Simulation summary

CaSiSe3 (P21/c)
functional: r2SCAN+rVV10
volume: 28.0 Å^3/atom

Hg1 I4 U1 (C2/c, #15)
functional: r2SCAN+rVV10
volume: 42.1 Å^3/atom

Ge6 Hf4 Ni7 (Im-3m, #229)
functional: r2SCAN
volume: 14.2 Å^3/atom

K1 O6 Rb3 Se2 (P-3m1, #164)
functional: r2SCAN
volume: 20.8 Å^3/atom

PuOCl (P4/nmm)
functional: r2SCAN+U
volume: 18.5 Å^3/atom
experiment: volume = 18.22 Å³/atom (diffraction)

Pd3In2Se2 (R-3m)
functional: r2SCAN
volume: 19.8 Å^3/atom

Bi1 Cl6 Cr1 K1 (C2/c, #15)
functional: r2SCAN+U+rVV10
volume: 29.3 Å^3/atom

As1 Ge1 Ni1 (Pmn2_1, #31)
functional: r2SCAN
volume: 15.6 Å^3/atom

F4 V1 (I4/mmm, #139)
functional: r2SCAN+U+rVV10
volume: 11.7 Å^3/atom
experiment: F4 V1 (P21/c): volume = 12.83 Å³/atom (diffraction)

Bi1 Ni8 Sc3 (P3m1, #156)
functional: r2SCAN
volume: 13.8 Å^3/atom

Ga2 I6 In1 Y1 (R3, #146)
functional: r2SCAN+rVV10
volume: 40.9 Å^3/atom

In1 Ir2 Zn1 (P4/mmm, #123)
functional: r2SCAN
volume: 15.1 Å^3/atom

Ag3 S2 Se2 V1 (Cmm2, #35)
functional: r2SCAN+rVV10
volume: 26.9 Å^3/atom

Co1 Pt1 Zr2 (Pmc2_1, #26)
functional: r2SCAN
volume: 17.8 Å^3/atom

O4 V1 Zr1 (I4_1md, #109)
functional: r2SCAN+U
volume: 11.3 Å^3/atom

Ge1 Hf4 Zn1 (P4/mcc, #124)
functional: r2SCAN
volume: 19.3 Å^3/atom

Ir2CrAl (I4/mmm)
functional: r2SCAN
volume: 13.6 Å^3/atom

Cu4 Ga2 Sc1 Zr1 (P-6m2, #187)
functional: r2SCAN
volume: 15.1 Å^3/atom

MgCu4Al8 (I4/mmm)
functional: r2SCAN
volume: 14.8 Å^3/atom

RbBrCl (I4/mmm)
functional: r2SCAN+rVV10
volume: 35.3 Å^3/atom

Ba1 Pt2 Si2 (Fddd, #70)
functional: r2SCAN
volume: 21.9 Å^3/atom

Hf2 Nd2 O5 S2 (I4/mmm, #139)
functional: r2SCAN
volume: 17.3 Å^3/atom

In4 Pt4 Y1 (P6_3/mmc, #194)
functional: r2SCAN
volume: 20.1 Å^3/atom

Pt2 Te3 (R-3c, #167)
functional: r2SCAN+rVV10
volume: 24.7 Å^3/atom
experiment: Pt2 Te3 (R-3m): volume = 23.54 Å³/atom (diffraction)